## trechmannite (AgAsS₂), (0001)-plane biaxial strain: +1%
PET-MAD-S 1.6 (machine-learned potential) results
volume: 22.3 Å³/atom
observed: unstrained AgAsS2 (R-3): volume 21.44 Å³/atom (diffraction)

## tetragonal Fe₂Au₃Ni₃ [P4̄m2, tetragonal]
GGA-PBEsol results
remark: doubtful: it includes the strain energy of another functional's geometry
formation energy: 0.15 eV/atom

## trigonal ordered Hf₁.₅Zr₁.₅Al₃C₅ [P3m1, trigonal], under 10 GPa
GGA-PBE results
volume: 11.6 Å³/atom

## Cs2BrI [P4/mmm]
GGA-PBE results
electron effective mass: 0.31 m_e

## 2H-CuInO2 [P63/mmc]
GGA-PBEsol results
volume: 13.6 Å³/atom
observed: CuInO2 (R-3m): volume 13.60 Å³/atom (diffraction)

## trigonal ordered WSe₀.₅Te₁.₅ [P3m1, trigonal]
r2SCAN+rVV10 results
theoretical smallest direct gap: 0.906 eV

## HfNiSi2 [Pmm2]
PET-OMat-S (machine-learned potential) results
remark: without LO-TO splitting
highest zone-center phonon: 471 cm-1

## WTaGe2Si2 [P4/mmm]
MACE-MPA-0 (machine-learned potential) results
remark: without LO-TO splitting
highest zone-center phonon: 359 cm-1

## WMo3Se8 [P-6m2], -0.5% uniaxial strain along [1-100]
PBE+D3(BJ) results
lowest optical phonon at the zone centre (negative if imaginary): 19.58 cm⁻¹
mean electronic relative permittivity: 14.00

## Mo4Se7Te [Pm]
PBE+D3(BJ) results
lowest optical phonon at the zone centre (negative if imaginary): 30.36 cm⁻¹

## ZrReSe₄, 2D sheet
PBEsol+SOC results
density of states within about 0.2 eV of the Fermi level: 0.390 states/eV per atom

## monoclinic ordered NbAs₀.₂₅P₀.₇₅ [C2, monoclinic], (001)-plane biaxial strain: +0.8%
GGA-PBEsol results
volume: 16.1 Å³/atom

## Zr2Rh2BiSb [R3m], +1.5% uniaxial strain along [0001]
HSE06@PBE results
theoretical smallest direct gap: 1.922 eV

## orthorhombic K₃TaNb₂O₉ [Cmmm, orthorhombic]
MACE-MPA-0 (machine-learned potential) results
lowest optical phonon at the zone centre (negative if imaginary): -191.9 cm⁻¹

## monoclinic TaWN₂ [Cm, monoclinic]
r²SCAN results
volume: 12.4 Å³/atom

## trigonal ordered Ge₀.₈₇₅Sn₀.₁₂₅ [P3m1, trigonal]
PET-OMat-S (machine-learned potential) results
formation energy: 0.03 eV/atom

## cubic Ti₃NbC₄ [P4̄3m, cubic]
GGA-PBEsol results
density of states within about 0.2 eV of the Fermi level: 0.397 states/eV per atom

## tetragonal LaLuAl₂O₆ [I4̄2m, tetragonal], under 1.5 GPa
PBE+U results
volume: 10.6 Å³/atom

## tetragonal CaZrO₃ [P4mm, tetragonal]
GGA-PBE results
lowest optical phonon at the zone centre (negative if imaginary): 71.19 cm⁻¹
mean electronic relative permittivity: 4.226
long-wavelength refractive index (mean over directions): 2.056
birefringence (extraordinary less ordinary index): -0.046
observed: CaZrO3 (orthorhombic perovskite, Pnma): refractive index 2.05 (at 589 nm, least principal value)

## rhombohedral PbSiAs₂ [R3m, rhombohedral], (0001)-plane biaxial strain: +1.5%
PBE+D3(BJ) results
lattice constant a: 3.936 Å
lattice constant c: 25.98 Å
density: 5.505 g/cm³
mean distance to the nearest neighbour: 2.463 Å
shortest distance from As to its first shell of neighbours: 2.313 Å
longest distance from As to its first shell of neighbours: 2.488 Å

## rock-salt CaTe [Fm-3m]
MS2 results
volume: 32.4 Å³/atom
observed: volume 31.93 Å³/atom (diffraction)

## tetragonal BaZrO₃ [P4mm, tetragonal], constrained to the PbZrO₃ lattice
HSE06@PBE results
theoretical smallest direct gap: 5.234 eV
observed: unstrained BaZrO3 (cubic perovskite, Pm-3m): smallest direct gap 4.89 eV (UV-visible transmittance)

## GeSi5N8 [Pm], -3% biaxial strain in the (010) plane, other dimensions held
HSE06+D3(BJ) results
theoretical smallest direct gap: 5.785 eV

## tetragonal Sc₂S₂Se [I4̄m2, tetragonal], under 3 GPa
DFT-LDA results
theoretical smallest direct gap: 0.252 eV

## monoclinic WTiNb₂O₈ [Pm, monoclinic], [001] axis strained uniaxially by -1%
GGA-PBEsol results
longest distance from W to its first shell of neighbours: 2.046 Å
mean transverse strain: 0.409 %

## HfSi5C6 [Pm]
MACE-MPA-0 (machine-learned potential) results
remark: without LO-TO splitting
highest zone-center phonon: 792 cm-1

## HfSn4S10 [P-3m1]
MACE-MPA-0+D3(BJ) (machine-learned potential) results
volume: 22.0 Å³/atom

## rhombohedral ordered Ge₀.₃Si₀.₇ [R3m, rhombohedral], (0001)-plane biaxial strain: -1.5%
GGA-PBE results
energy relative to the unstrained cell: 6.181 meV/atom
mean in-plane stress, positive in tension: -3.112 GPa

## hexagonal W₃Ru₃AlSi₂ [P6̄2m, hexagonal]
GGA-PBE results
density of states at the Fermi level: 0.700 states/eV per atom

## rhombohedral ordered AlP₀.₅Sb₀.₅ [R3m, rhombohedral], under 4 GPa
PBE+D3(BJ) results
lowest optical phonon at the zone centre (negative if imaginary): 59.90 cm⁻¹

## rhombohedral ScBi₂FeO₆ [R3, rhombohedral], [0001] axis strained uniaxially by +1.2%
GGA-PBEsol results
volume: 13.0 Å³/atom

## beta-GaN, constrained to the AlN lattice
r²SCAN results
remark: without LO-TO splitting
highest zone-center phonon: 627 cm-1
observed: unstrained GaN (F-43m): highest zone-centre phonon 552 cm⁻¹